Calculated properties

Within DFT (r2SCAN), Nb2Co2Sn (P4/mbm, No. 127) is found to have a volume of 15.4 Å³/atom.
Within DFT (r2SCAN), CuNiMn2S4(101) surface (I-42m, No. 121) is found to have a surface energy of 0.84 J/m2.
CrCoAs (P-62m, No. 189) was studied in DFT (r2SCAN), where its density equals 7.74 g/cm³, its energy above competing phases equals 47 meV/atom, its cohesive energy equals 3.92 eV/atom and its states at Fermi level equals 0.37 per eV per atom.
SbAs3Se6(10-2) surface (P21/m, No. 11) was studied in HSE06, as a correction to r2SCAN+rVV10 (remark: about 0.4 eV more on a face of like energy), where its ionisation energy by HSE06 equals 5.03 eV and its electron affinity by HSE06 at the most stable face equals 4.10 eV.
HfMn2 (P63/mmc) was studied in DFT (r2SCAN), where its net moment equals 0.00 μB/atom.
Within DFT (r2SCAN), L10 PtZn is found to have a shear modulus of 72 GPa and a Young's modulus of 192 GPa.
Within DFT (r2SCAN), the (112) surface of SrAgAlGe2 (I-4m2) is found to have a surface energy of 0.61 J/m2.
Sr3Fe2TiO8 (P4/mmm) was studied in r2SCAN+U, where its largest atomic moment equals 3.74 μB, its magnetisation equals 0.00 T and its lead of parallel spins over the best other order equals -230 meV per magnetic atom.
Li2MgSe2(114) surface (P42/nmc, No. 137) was studied in r2SCAN+rVV10, where its surface energy equals 0.54 J/m2.
Lu2Co3O7 (Pnnm, No. 58) was studied in DFT (r2SCAN) (remark: the magnetic order is undecided), where its net moment equals 0.00 μB/atom.
SrV4O9 (P4/n, No. 85) was studied in r2SCAN+U, where its volume equals 13.3 Å³/atom. In the lab, it shows a volume of 13.19 Å³/atom (diffraction).
Within hybrid DFT (HSE06), CaMo2As2 (P-6m2, No. 187) is found to have a calculated band gap of 0.00 eV.
Within DFT (r2SCAN), the (102) surface of Li4Zn5Ga2SiAs8 (P-42m) is found to have a surface energy of 0.58 J/m2.
Within hybrid DFT (HSE06), Li2ZnGeSe4 (I-4, No. 82) is found to have a calculated band gap of 2.86 eV. Experiment gives Li2ZnGeSe4 (monoclinic, Pc) a band gap of 2.5 eV (approximate value).
Within r2SCAN+rVV10, SrZn3O4 (P2/c, No. 13) is found to have an energy of formation of -1.93 eV/atom.
Within DFT (r2SCAN), the (210) surface of Zr6GeSb (P-4) is found to have a surface energy of 1.57 J/m2.
SrScZr2N4(01-15) surface (R-3m, No. 166) was studied in DFT (r2SCAN), where its surface energy equals 1.46 J/m2.
KSrCaNF2 (P3m1, No. 156) was studied in DFT (r2SCAN), where its bulk modulus equals 55 GPa.
Sc7Ga(AsO4)8(100) surface (P-4m2, No. 115) was studied in DFT (r2SCAN), where its surface energy equals 0.66 J/m2.
Within DFT (r2SCAN), TiMnSn4 (P6222, No. 180) is found to have a surface energy of the lowest termination of the easiest face of 0.62 J/m² and a work function of the lowest termination of the easiest face of 4.55 eV.
RhAuIn2 (P21, No. 4) was studied in DFT (r2SCAN), where its density equals 11.96 g/cm³, its cohesive energy equals 3.73 eV/atom and its states at Fermi level equals 0.314 per eV per atom.
Within DFT (r2SCAN), Mn2Co5Ir13 (P4/mmm, No. 123) is found to have a bulk modulus of 281 GPa.
Within DFT (r2SCAN), Rb4Ba4TiNb2WO15(O2) (P1, No. 1) is found to have a depth of the self-trapped hole's level of 2.31 eV and a hole self-trapping energy of 0.94 eV.
Within hybrid DFT (HSE06), BaBeO2 (Cmcm) is found to have a calculated band gap of 4.36 eV.